Computed values

* GeSnC2 in P3m1, trigonal: TPSS (remark: doubtful: it includes the strain energy of another functional's geometry) formation energy 0.73 eV/atom
* MgZr2Pt4Zn in R-3m, rhombohedral, R-3m order with 100% unlike pairs: SevenNet-0 (machine-learned potential) volume 17.4 Å³/atom
* CdGeAs2 in Ama2: GGA-PBEsol reflectance at 589 nm 36.72 %, refractive index at 589 nm 3.570, extinction coefficient at 589 nm 1.297, refractive index at 193 nm 1.083, extinction coefficient at 193 nm 2.293 [observed: CdGeAs2 (chalcopyrite, I-42d): refractive index = 3.55 (at 10600 nm)]
* NaAg2YCl6 in R3, rhombohedral: DFT-LDA (remark: doubtful: it includes the strain energy of another functional's geometry) formation energy -1.67 eV/atom
* Al6Te2Se3S in P3m1, trigonal: HSE06+D3(BJ) formation energy -0.65 eV/atom
* XeF2 in Fm-3m, cubic: r2SCAN+D3(BJ) (remark: doubtful) density 4.705 g/cm³ [observed: XeF2 (tetragonal, I4/mmm): density = 4.32 g/cm³ (calculated from crystal structure)]
* HfVSb in I4/mmm, tetragonal, +1% biaxial strain in the (110) plane: GGA-PBEsol density of states within about 0.2 eV of the Fermi level 0.570 states/eV per atom, energy relative to the unstrained cell 4.068 meV/atom, mean in-plane stress, positive in tension 3.357 GPa
* Cu4O3 in I41/amd, tetragonal, -1.6% biaxial strain in the (110) plane: HSE06 hybrid DFT largest spin moment on one atom 0.724 μB [observed: Cu4O3 (I41/amd): ordered moment = 0.46 μB (for Cu, on Cu²⁺, the only magnetic site, by neutron diffraction, on a natural single crystal)]
* ZnMn2TiO6 in R3, rhombohedral: r2SCAN meta-GGA magnetic moment 0.20 μB/atom
* Nb2AlSn3 in Fdd2, orthorhombic: HSE06 hybrid DFT theoretical band gap 0.00 eV
* Ti2MnSe3S3 in Cm, monoclinic: rVV10 density of states within about 0.2 eV of the Fermi level 0.241 states/eV per atom, spin polarisation near the Fermi level -29.39 %, largest spin moment on one atom 2.763 μB
* VNb2S3Se3 in P3m1, trigonal, on the lattice of TaNb2S3Se3: DFT-LDA density of states within about 0.2 eV of the Fermi level 0.666 states/eV per atom, spin polarisation near the Fermi level 5.59 %, largest spin moment on one atom 0.818 μB
* Pd2Au3In3 in P-62m, hexagonal: vdW-DF-C09 density of states within about 0.2 eV of the Fermi level 0.215 states/eV per atom
* Ag2AuSb4 in C2/m, monoclinic, -1% biaxial strain in the (001) plane: TM theoretical band gap 0.00 eV
* orthorhombic NiSi in Pnma, orthorhombic, +1.8% shear strain between [001] and [100]: HSE06 hybrid DFT density of states within about 0.2 eV of the Fermi level 0.183 states/eV per atom
* TiCo5Pt4 in P4/mmm: GGA-PBEsol formation energy -0.05 eV/atom
* Cd5HgS3Te3 in Cm, monoclinic, +1.6% biaxial strain in the (001) plane, other dimensions held: M06-SX theoretical band gap 1.12 eV
* Pb2HgSe2Cl2 in C2/m: r2SCAN meta-GGA electron effective mass 0.49 m_e
* Pt2PdNi3 in P2/m, monoclinic: GGA-PBEsol mean distance from the Pt site to its 12 nearest neighbours 2.623 Å
* BaPtO3 in Cmcm, orthorhombic, on the lattice of SrPtO3: r2SCANh theoretical band gap 2.07 eV
* NiIrCu6 in P4/mmm, tetragonal, +2% biaxial strain in the (001) plane, other dimensions held: WC theoretical band gap 0.00 eV
* SrCuSi in P63/mmc, hexagonal: HSE06 hybrid DFT density of states within about 0.2 eV of the Fermi level 0.408 states/eV per atom
* TiGa7 in Fm-3m, on the lattice of TiAl7: HSE06 hybrid DFT bulk modulus 96 GPa
* Nb2CoAl4 in Cm: r2SCAN+rVV10 density of states within about 0.2 eV of the Fermi level 0.399 states/eV per atom, spin polarisation near the Fermi level -3.34 %, largest spin moment on one atom 1.504 μB
* La3PdNi2 in P4/mmm, tetragonal: GGA-PBEsol lowest optical phonon at the zone centre (negative if imaginary) 24.95 cm⁻¹
* WHfS2Te2 in P-3m1, at 3 GPa: r2SCAN+D3(BJ) change in volume -5.455 %
* ScAgSe2 in C2/m, monoclinic: r2SCAN meta-GGA volume 23.7 Å³/atom
* PtPdLiGa in P4mm, tetragonal: HSEsol theoretical band gap 0.00 eV
* Rb3CrH6 in Fm-3m, cubic: B1WC largest spin moment on one atom 2.946 μB
* VNi in P4/mmm, tetragonal: DFT-LDA formation energy -0.22 eV/atom
* Co2Pt2Cu3 in I4mm, tetragonal: r2SCAN meta-GGA volume 12.6 Å³/atom
* Bi12ZrO20 in I23: HSE06 hybrid DFT formation energy -1.36 eV/atom